{"compound": "orthorhombic Mo3W3B2P2", "space_group": "Amm2, No. 38", "system": "-2% biaxial strain in the (001) plane", "method": "PET-MAD-S 1.6 (machine-learned potential)", "cell volume per atom [A^3/atom]": 12.5}
{"compound": "ilmenite-type ZnSnO3", "space_group": "R-3", "method": "PBE+D3(BJ)", "cell volume per atom [A^3/atom]": 11.8}
{"compound": "hexagonal Hf2P", "space_group": "P-62m, No. 189", "system": "-3% biaxial strain in the (0001) plane", "method": "PW91", "remark": "doubtful", "DOS near EF (about ±0.2 eV) [states/eV per atom]": 0.476}
{"compound": "cubic cesium bismuthide", "space_group": "Fm-3m, No. 225", "method": "DFT (LDA)", "directionally averaged hole effective mass (harmonic mean) [m0]": 0.536}
{"compound": "orthorhombic Co5Ru3", "space_group": "Pmm2, No. 25", "method": "DFT (PBEsol)", "remark": "doubtful: it includes the strain energy of another functional's geometry", "formation energy per atom [eV atom⁻¹]": 0.12}
{"compound": "B20 manganese monogermanide", "system": "+0.75% biaxial strain in the (001) plane", "method": "MACE-MPA-0 (machine-learned potential)", "cell volume per atom [A^3/atom]": 13.6}
{"compound": "trigonal LiSbSe2", "space_group": "P3m1, No. 156", "method": "DFT (PBEsol)", "cell volume per atom [A^3/atom]": 28.1}
{"compound": "zinc-blende gallium nitride", "system": "+2.25% uniaxial strain along [111], other dimensions held", "method": "DFT (PBE)", "remark": "without LO-TO splitting", "ω_max(Γ) [cm-1]": 502, "expt.": "unstrained GaN (F-43m): highest zone-centre phonon = 552 cm⁻¹"}
{"compound": "AsTe", "space_group": "Fm-3m", "system": "-1% biaxial strain in the (001) plane", "method": "DFT (LDA)", "DOS near EF (about ±0.2 eV) [states/eV per atom]": 0.498, "Fermi-surface average of vF [10⁵ m/s]": 15.33, "strain energy [meV per atom]": 2.829, "mean biaxial stress (tension positive) [GPa]": -1.812}
{"compound": "TiSiC2", "space_group": "P63mc", "system": "+1.12% shear strain between [1-100] and [0001]", "method": "DFT (PBEsol)", "directionally averaged hole effective mass (harmonic mean) [m0]": 0.560}
{"compound": "triclinic PdCuNa4F8", "space_group": "P-1, No. 2", "system": "+1.2% biaxial strain in the (001) plane", "method": "DFT (r2SCAN)", "maximum atom-resolved spin moment [μB]": 0.761, "strain energy [meV per atom]": 0.859, "mean biaxial stress (tension positive) [GPa]": 0.897}
{"compound": "RbSn2PCl6", "space_group": "P4/mmm", "system": "-1.2% biaxial strain in the (100) plane", "method": "MACE-MPA-0 (machine-learned potential)", "cell volume per atom [A^3/atom]": 32.0}
{"compound": "tetragonal Ni2Al3", "space_group": "P4/mmm, No. 123", "method": "revTPSS", "remark": "doubtful: it includes the strain energy of another functional's geometry", "formation energy per atom [eV atom⁻¹]": -0.50, "expt.": "Ni2Al3 (hexagonal, P-3m1): formation enthalpy = -282.4 kJ/mol (298 K)"}
{"compound": "Sr2TiZrO6", "space_group": "P4/mmm", "method": "SCAN", "remark": "doubtful: it includes the strain energy of another functional's geometry", "formation energy per atom [eV atom⁻¹]": -3.56}
{"compound": "orthorhombic Fe4Ru", "space_group": "Fmmm, No. 69", "method": "DFT (PBEsol)", "net magnetic moment μ [μ_B/atom]": 1.96}
{"compound": "KCNS", "space_group": "Pbcm", "method": "HSE06@PBE", "calculated E_gap [eV]": 5.24}